compound; space group; system; theory; remark; result; observed
ordered W0.25Mo0.75O3; Pm; +0.5% (001) biaxial strain; rVV10; -; "unit-cell parameter a 3.926 Å; cell parameter along the b axis 3.749 Å; unit-cell parameter c 14.05 Å; crystallographic density Dx 5.329 g/cc; average nearest-neighbour interatomic distance 1.785 Å; shortest W–X distance (X in the first shell) 1.711 Å"; -
NaFeO2; C2/m; -; r²SCAN; -; volume per atom 10.5 Å^3/atom; NaFeO2 (Pna21): volume = 13.60 Å³/atom (diffraction)
PtPdS4; P21/c; -; PBE0@PBE; -; theoretical bandgap energy 1.83 eV; -
rhombohedral Sb; -; at 1.5 GPa; SevenNet-l3i5 (machine-learned potential); -; volume per atom 30.9 Å^3/atom; Sb (R-3m) at ambient pressure: volume = 29.96 Å³/atom (4 K, diffraction)
RhIrAl2; Fm-3m; -; GGA-PBEsol; -; volume per atom 13.2 Å^3/atom; -
BaMg2Bi2; P-3m1; -1.5% (0001) biaxial strain; PBE+D3(BJ); -; "strain energy 3.613 meV/atom; average in-plane normal stress (+ tensile, − compressive) -1.154 GPa"; -
ScIn4GaN6; C2/m; -2.4% (001) biaxial strain; GGA-PBEsol; -; "longest In–neighbour distance in the first coordination sphere 2.389 Å; relative change in the (001) interplanar spacing 2.404 %"; -
HfMo2TiO8; P2/m; +1.5% uniaxial strain along [001]; r²SCAN; -; net spin moment 0.33 μ_B/atom; -
FeCo2Ni; P4/mmm; -2% uniaxial strain along [100]; RPBE; -; "density of electronic states g(E) within roughly 0.2 eV on either side of the Fermi level 0.843 states/eV per atom; degree of spin polarisation around EF -57.57 %; largest local spin magnetic moment μ_spin 2.535 μB"; -
WMoCo6; P-6m2; -2% uniaxial strain along [11-20]; GGA-PBE; -; average lateral strain 0.524 %; -
InGaAl6N8; Pm; +2.4% uniaxial strain along [010], other dimensions held; HSE06@PBE; -; theoretical bandgap energy 3.75 eV; -
ordered Hf0.5Ti0.5Si; Pmc21; +2% (001) biaxial strain; GGA-PBE; -; "unit-cell parameter a 3.794 Å; cell parameter along the b axis 5.247 Å; unit-cell parameter c 6.642 Å; crystallographic density Dx 7.096 g/cc; average nearest-neighbour interatomic distance 2.568 Å; shortest Ti–X distance (X in the first shell) 2.662 Å"; -
Ge2Si; I-4m2; +2% biaxial strain in the (110) plane; rev-vdW-DF2; -; "strain energy 7.194 meV/atom; average in-plane normal stress (+ tensile, − compressive) 2.466 GPa"; -
TiMoSi4; Cmme; -; GGA-PBE; -; "crystallographic density Dx 5.085 g/cc; average nearest-neighbour interatomic distance 2.631 Å; unit-cell parameter a 4.552 Å; cell parameter along the b axis 8.039 Å; unit-cell parameter c 9.145 Å; Ti-site bond length averaged over the 10 nearest neighbours 2.658 Å"; -
ordered Zn0.5Cd0.5Ni2O4; F-43m; -; MACE-MPA-0 (machine-learned potential); without LO-TO splitting; ω_max(Γ) 608 cm-1; -
CsTlNb2O7; P4/mmm; -; MACE-MPA-0 (machine-learned potential); without LO-TO splitting; ω_max(Γ) 869 cm-1; -
corundum-type In2O3; -; -; PW91; -; theoretical Eg (direct) 1.024 eV; In2O3 (Ia-3): band gap = 2.6 eV
SrAl6HfO12; C2; ε_biax = +1.5% in the (001) plane, all other strains zero; GGA-PBE; -; theoretical bandgap energy 3.28 eV; -
BaAl4; I4/mmm; -; r²SCAN; -; volume per atom 23.6 Å^3/atom; -
Zr3N2O3; Cmcm; +0.5% uniaxial strain along [001]; GGA-PBEsol; -; "unit-cell parameter a 4.024 Å; cell parameter along the b axis 10.58 Å; unit-cell parameter c 10.63 Å; crystallographic density Dx 5.131 g/cc; average nearest-neighbour interatomic distance 2.096 Å; shortest Zr–X distance (X in the first shell) 2.075 Å"; -
AgBiCl4; -; two-dimensional (2D) nanosheet, uniaxial strain εxx = +4%, x ∥ shortest lattice vector; GGA-PBE; -; electron affinity (EA) 5.11 eV; -
MgO; Fm-3m; -; LDA; -; volume per atom 9.0 Å^3/atom; volume = 9.33 Å³/atom (diffraction)
CsPbBr3; I4/mcm; -; GGA-PBEsol; -; structural energy difference relative to the Pnma form 7.84 meV/atom; -
Li4GaH4; I4/m; -; GGA-PBEsol; -; volume per atom 9.7 Å^3/atom; -
ordered MoSSe0.75Te0.25; P3m1; -; GFN1-xTB (tight binding); doubtful: it relaxed to a cell whose proportions differ from the given one's by over 8%; lowest zone-center optical phonon frequency (negative if imaginary) 15.11 cm-1; -
MgAg; R-3m; -1.5% (0001) biaxial strain; LDA; -; volume per atom 17.0 Å^3/atom; unstrained MgAg (Pm-3m): volume = 17.64 Å³/atom (diffraction)
RbNaCO3; P3m1; -1% uniaxial strain along [0001]; PET-OMAD-S (machine-learned potential); -; volume per atom 15.7 Å^3/atom; -
O3-LiTiS2; -; -; PET-OMat-S (machine-learned potential); -; bulk modulus 63 GPa; -
α-cristobalite GaPO4; -; -1.6% axial strain in the [010] direction; B3LYP; -; theoretical bandgap energy 6.77 eV; unstrained GaPO4 (P3121): band gap = 7.1 eV
Cs4SnS4; P-43m; -0.75% axial strain in the [110] direction; HSE06@PBE; -; theoretical Eg (direct) 3.208 eV; -
AuGa3; Pm-3n; -; r²SCAN; -; "crystallographic density Dx 9.405 g/cc; average nearest-neighbour interatomic distance 2.694 Å; unit-cell parameter a 5.234 Å; Ga-site bond length averaged over the 14 nearest neighbours 3.042 Å"; -
CoSe; Cmcm; +1% (001) biaxial strain; MACE-MPA-0 (machine-learned potential); -; volume per atom 15.2 Å^3/atom; unstrained CoSe (P63/mmc): volume = 15.12 Å³/atom (diffraction)